* Y2W (space group I4/mmm), P = 8 GPa: SevenNet-0 (machine-learned potential) lowest optical-branch frequency at the BZ center (negative for an imaginary mode) 103.2 cm⁻¹
* U3O8 (space group P-31m): BEEF-vdW (remark: doubtful) calculated band gap E_g 0.00 eV [experiment: U3O8 (Amm2): band gap 1.89 eV (film, UV-vis spectroscopy)]
* ZnPtF6 (space group R-3): HISS m_h* (harmonic average over directions) 2.918 mₑ
* BaZrAs2 (space group P6_3/mmc), biaxial ε_∥ = -0.5%, (10-10) plane: PET-MAD-S 1.6 (machine-learned potential) elastic strain energy 0.518 meV per atom, avg. in-plane stress (+ = tension) -0.651 GPa
* Hf3ZrC2 (space group Pm), +1% uniaxial deformation along [010]: SevenNet-l3i5 (machine-learned potential) elastic strain energy 0.944 meV per atom, uniaxial normal stress (compression negative) 1.776 GPa
* WAs2 (space group Cmc2_1), uniaxial ε_[001] = -1.5%, ε_⊥ = 0: r2SCAN-L near-Fermi-level density of states (DOS, window half-width ≈ 0.2 eV) 0.198 states/eV per atom
* RbCdInI4Br2 (space group C2), biaxial ε_∥ = -1.5%, (001) plane: r²SCAN calculated band gap E_g 2.41 eV
* Nb2Ru (space group I4/mmm): AM05 near-Fermi-level density of states (DOS, window half-width ≈ 0.2 eV) 0.940 states/eV per atom, average band velocity magnitude at E_F 3.896 10⁵ m/s
* Y3PdZn2 (space group P4/mmm): MS-PBEl near-Fermi-level density of states (DOS, window half-width ≈ 0.2 eV) 0.657 states/eV per atom
* B20 RuGe (space group P213), +0.75% uniaxial strain along [001]: LDA elastic strain energy 0.356 meV per atom, uniaxial normal stress (compression negative) 1.124 GPa
* Cd2Pb3O8 (space group C2/m): HSE06 calculated E_g (direct) 1.428 eV
* KHgTe (space group C2/m): r²SCAN calculated band gap E_g 0.62 eV
* WOs2Ni (space group P4/mmm), on the lattice of WFe2Ni: PBEsol average nearest-neighbor distance ⟨d_NN⟩ 2.519 Å, average Os-site bond length (12 nearest neighbors) 2.530 Å
* Sr2RhPt3Si4 (space group P-4m2): HSE06 volume per atom 17.8 A^3/atom
* Ta3SBr7 (space group Cm), -1.5% uniaxial deformation along [010]: HSE06+D3(BJ) calculated band gap E_g 1.57 eV
* C3H3IN2O3 (space group P2_1/m), P = 4.5 GPa: r2SCANh calculated E_g (direct) 3.127 eV